DFT results

crystal, symmetry, case, functional, remark, result, expt.
Be3CdS2Se2, P3m1, at 8 gigapascals, PBE, -, lattice constant a 3.552 Å; lattice constant c 12.26 Å; density 4.481 g/cm³; mean distance to the nearest neighbour 2.164 Å; mean distance from the Be site to its 4 nearest neighbours 2.147 Å, -
ordered Ga2P0.5Sb0.5Bi, I-42m, at 0.5 gigapascals, PBEsol, -, lattice constant a 6.012 Å; lattice constant c 12.08 Å; density 6.464 g/cm³; mean distance to the nearest neighbour 2.502 Å; shortest distance from Bi to its first shell of neighbours 2.689 Å; longest distance from Bi to its first shell of neighbours 2.689 Å, -
CeC3O6H3, R3m, -2% biaxial strain in the (0001) plane, PBEsol, -, lattice constant a 10.44 Å; lattice constant c 4.124 Å; density 3.523 g/cm³; mean distance to the nearest neighbour 1.284 Å; shortest distance from C to its first shell of neighbours 1.112 Å; longest distance from C to its first shell of neighbours 1.112 Å, "unstrained CeC3O6H3 (R3m): a = 10.706, c = 4.12 Å (296 K, diffraction)"
NbTaSe5, Amm2, at 0.5 gigapascals, PBEsol, -, lattice constant a 4.948 Å; lattice constant b 5.096 Å; lattice constant c 15.20 Å; density 5.795 g/cm³; mean distance to the nearest neighbour 2.486 Å; shortest distance from Se to its first shell of neighbours 2.451 Å, -
Mo2WCr3N6, Cm, uniaxially strained by -3% along [010], PBEsol, -, lattice constant a 11.88 Å; lattice constant b 2.680 Å; lattice constant c 7.287 Å; density 9.678 g/cm³; mean distance to the nearest neighbour 2.033 Å; shortest distance from Mo to its first shell of neighbours 2.038 Å, -
ordered Ge0.25Si0.75O2, C2, -, r²SCAN, -, lattice constant a 7.059 Å; lattice constant b 7.051 Å; lattice constant c 6.928 Å; density 2.744 g/cm³; mean distance to the nearest neighbour 1.626 Å; β of the conventional cell 90.22 °, -
ZnPbSe2, -, 2D form, PBE, -, lattice constant a 4.099 Å; mean distance to the nearest neighbour 2.613 Å; height between the outermost atoms 5.089 Å; shortest distance from Se to its first shell of neighbours 2.409 Å; longest distance from Se to its first shell of neighbours 2.817 Å, -
fluorite-type strontium chloride, -, -, PBE, -, lattice constant a 7.047 Å; density 3.009 g/cm³; mean distance to the nearest neighbour 3.051 Å, "a = 6.98 Å (C1 (fluorite or antifluorite type)), density = 3.052 g/cm³ (fluorite, 300 K, X-ray)"
FeCuLi2O3, P4_2/mnm, -, PBE+U, -, lattice constant a 9.044 Å; lattice constant c 3.669 Å, -
SnTiSe4, Cmmm, -, r²SCAN, -, lattice constant a 8.774 Å; lattice constant b 8.897 Å; lattice constant c 3.868 Å; density 5.306 g/cm³; mean distance to the nearest neighbour 2.574 Å, -
Co6Mo6C, Fd-3m, -, PBE, -, lattice constant a 10.85 Å, "a = 10.907 Å (295 K, time-of-flight powder neutron diffraction)"
Ni6Co4LaGd, Pmmm, -, PBE+U, -, lattice constant a 3.986 Å; lattice constant b 4.816 Å; lattice constant c 8.823 Å, -
Ti2NiCoO6, R3, uniaxially strained by +1.2% along [0001], r²SCAN, not the ground state, lattice constant a 5.027 Å; lattice constant c 13.94 Å; density 5.051 g/cm³; mean distance to the nearest neighbour 1.903 Å; shortest distance from O to its first shell of neighbours 1.867 Å; longest distance from O to its first shell of neighbours 2.168 Å, -
CrTeO6, P4mm, at 20 gigapascals, PBEsol, -, lattice constant a 5.015 Å; lattice constant c 3.702 Å; density 4.916 g/cm³; mean distance to the nearest neighbour 1.722 Å; shortest distance from Cr to its first shell of neighbours 1.557 Å; longest distance from Cr to its first shell of neighbours 1.557 Å, -
Sn2Cu2AuAg3, Pm, (010) in-plane biaxial strain of +1.5%, PBEsol, -, lattice constant a 5.932 Å; lattice constant b 4.452 Å; lattice constant c 5.957 Å; density 10.71 g/cm³; mean distance to the nearest neighbour 2.751 Å; shortest distance from Ag to its first shell of neighbours 2.693 Å, -
NiRu2, C2/m, -, PBEsol, -, lattice constant a 9.480 Å; lattice constant b 2.661 Å; lattice constant c 6.114 Å; density 11.58 g/cm³; mean distance to the nearest neighbour 2.539 Å; β of the conventional cell 104.1 °, -
V2HfH4, I4_1/a, (001) in-plane biaxial strain of -1%, r²SCAN, -, lattice constant a 5.337 Å; lattice constant c 7.880 Å; density 8.418 g/cm³; mean distance to the nearest neighbour 1.821 Å; shortest distance from V to its first shell of neighbours 1.788 Å; longest distance from V to its first shell of neighbours 1.815 Å, -
V2Li6O7, C2/m, -, PBE+U, -, lattice constant a 9.802 Å; lattice constant b 5.848 Å; lattice constant c 5.032 Å; β of the conventional cell 109.3 °, -
one-dimensional long-period superstructure Cu3Pd, P4/mmm, at 3 gigapascals, PBEsol, -, lattice constant a 3.649 Å; lattice constant c 25.31 Å; density 10.24 g/cm³; mean distance to the nearest neighbour 2.567 Å; shortest distance from Cu to its first shell of neighbours 2.564 Å; longest distance from Cu to its first shell of neighbours 2.580 Å, -
Ni4GeSi3, R3, +1% biaxial strain in the (0001) plane, PBE, -, lattice constant a 6.499 Å; lattice constant c 7.928 Å; density 6.729 g/cm³; mean distance to the nearest neighbour 2.389 Å; shortest distance from Ni to its first shell of neighbours 2.375 Å; longest distance from Ni to its first shell of neighbours 2.890 Å, -
VMoN2, P4/mmm, at 2.5 gigapascals, PBEsol, -, lattice constant a 2.966 Å; lattice constant c 4.175 Å; density 7.907 g/cm³; mean distance to the nearest neighbour 2.088 Å; mean distance from the Mo site to its 6 nearest neighbours 2.094 Å, -
ordered In1.5Ga0.5O3, R32, (10-10) in-plane biaxial strain of +2.25%, PBEsol, -, lattice constant a 5.344 Å; lattice constant c 29.18 Å; density 6.902 g/cm³; mean distance to the nearest neighbour 2.060 Å; shortest distance from In to its first shell of neighbours 2.111 Å; longest distance from In to its first shell of neighbours 2.342 Å, -
ordered WS1.5Te0.5, Imm2, (010) in-plane biaxial strain of -1.2%, PBE+D3(BJ), -, lattice constant a 3.196 Å; lattice constant b 25.94 Å; lattice constant c 5.494 Å; density 8.625 g/cm³; mean distance to the nearest neighbour 2.451 Å; shortest distance from W to its first shell of neighbours 2.387 Å, -
MnCr3S4, P2/m, -, PBEsol, not the ground state; doubtful, lattice constant a 5.527 Å, -